First-principles data

ReSTe, freestanding sheet by PBE → density of states within about 0.2 eV of the Fermi level 0.870 states/eV per atom, mean in-plane Young's modulus of the sheet 78.56 N/m
TiAlRu2 (P4/mmm) by r²SCAN → density of states within about 0.2 eV of the Fermi level 0.579 states/eV per atom, mean Fermi velocity 4.048 10⁵ m/s
PdNi3Ge4 (Pm) by LDA → density of states within about 0.2 eV of the Fermi level 0.321 states/eV per atom
Ta₂B (I4/mcm, tetragonal) by PBE → density of states within about 0.2 eV of the Fermi level 0.470 states/eV per atom
Rh (Fm3̄m, cubic) by WC → density of states within about 0.2 eV of the Fermi level 1.308 states/eV per atom, mean Fermi velocity 6.111 10⁵ m/s
Bi₂RuFeO₆ (R3, rhombohedral), biaxially strained by -1.5% in the (0001) plane by PBEsol → density of states within about 0.2 eV of the Fermi level 0.672 states/eV per atom, largest spin moment on one atom 3.594 μB, energy relative to the unstrained cell 3.903 meV/atom, mean in-plane stress, positive in tension -3.292 GPa
WHfS₃Te (P3m1, trigonal), at p = 1 GPa by PBE+D3(BJ) → density of states within about 0.2 eV of the Fermi level 0.387 states/eV per atom
ordered Hf₀.₂₅Ti₀.₇₅N (Cmmm, orthorhombic), biaxially strained by +2% in the (100) plane by r²SCAN → density of states within about 0.2 eV of the Fermi level 0.419 states/eV per atom, energy relative to the unstrained cell 14.02 meV/atom, mean in-plane stress, positive in tension 11.07 GPa
bcc In by PBEsol → density of states within about 0.2 eV of the Fermi level 0.457 states/eV per atom, mean Fermi velocity 15.29 10⁵ m/s, elastic constant C11 41.70 GPa, elastic constant C12 44.31 GPa, elastic constant C44 11.06 GPa
WMoN₃F₃ (Cm, monoclinic) by PBEsol → density of states within about 0.2 eV of the Fermi level 0.379 states/eV per atom
W₄Mo₃ (Fmm2, orthorhombic), uniaxially strained by -1% along [010] by rSCAN → density of states within about 0.2 eV of the Fermi level 0.466 states/eV per atom, energy relative to the unstrained cell 2.027 meV/atom, uniaxial stress, positive in tension -3.881 GPa
BaMnSb₂ (I4/mmm, tetragonal) by PBE (remark: not the ground state) → density of states within about 0.2 eV of the Fermi level 0.762 states/eV per atom, spin polarisation near the Fermi level -21.78 %, largest spin moment on one atom 3.868 μB [experimental value: ordered moment 3.95 μB (for Mn, at 4 K, by neutron diffraction, on a single crystal)]
TiVO₄ (I4̄m2, tetragonal) by LDA+U → density of states within about 0.2 eV of the Fermi level 0.537 states/eV per atom, spin polarisation near the Fermi level 100 %, largest spin moment on one atom 1.086 μB
RuSi₂ (Fm3̄m, cubic) by PBEsol → density of states within about 0.2 eV of the Fermi level 0.734 states/eV per atom, mean Fermi velocity 5.721 10⁵ m/s
RhPtCuAl (F-43m), at 3 GPa by PBEsol → density of states within about 0.2 eV of the Fermi level 0.679 states/eV per atom, mean Fermi velocity 4.031 10⁵ m/s
GeSi6C (Pm), +1.6% uniaxial strain along [010] by GFN1-xTB (tight binding) → density of states within about 0.2 eV of the Fermi level 0.052 states/eV per atom, energy relative to the unstrained cell 1.737 meV/atom, uniaxial stress, positive in tension 1.993 GPa
ordered Cd₀.₅Zn₀.₅Te (R3̄m, rhombohedral) by rSCAN → density of states within about 0.2 eV of the Fermi level 0.396 states/eV per atom, mean Fermi velocity 5.159 10⁵ m/s
Cu₂ZnSnSTe₃ (P1, triclinic), -3.6% uniaxial deformation along [001], cell otherwise fixed by PBEsol (remark: doubtful) → density of states within about 0.2 eV of the Fermi level 0.035 states/eV per atom
ordered Ta₀.₇₅Nb₀.₂₅C (Pmmm, orthorhombic) by PBEsol (remark: doubtful: the k-mesh, or the interpolation on it, may be too coarse) → density of states within about 0.2 eV of the Fermi level 0.316 states/eV per atom
MoReS₄, freestanding sheet by PBE → density of states within about 0.2 eV of the Fermi level 0.498 states/eV per atom
ordered Si₀.₅Ge₀.₂₅Sn₀.₂₅ (P3m1, trigonal), biaxially strained by +1.2% in the (101̄0) plane by PBE → density of states within about 0.2 eV of the Fermi level 0.031 states/eV per atom, energy relative to the unstrained cell 3.045 meV/atom, mean in-plane stress, positive in tension 1.656 GPa
rock-salt VC (Fm3̄m, cubic), biaxially strained by -1% in the (001) plane by LDA (VWN) → density of states within about 0.2 eV of the Fermi level 0.554 states/eV per atom, mean Fermi velocity 4.740 10⁵ m/s
Ga4S3Se3 (P2/m), on the lattice of Al4S3Se3 by revPBE+D3(BJ) (remark: doubtful) → density of states within about 0.2 eV of the Fermi level 0.167 states/eV per atom
CoZnTe₂ (P3̄m1, trigonal), uniaxially strained by -0.75% along [112̄0] by AM05 → density of states within about 0.2 eV of the Fermi level 0.686 states/eV per atom, mean Fermi velocity 4.489 10⁵ m/s, energy relative to the unstrained cell 0.267 meV/atom, uniaxial stress, positive in tension -0.554 GPa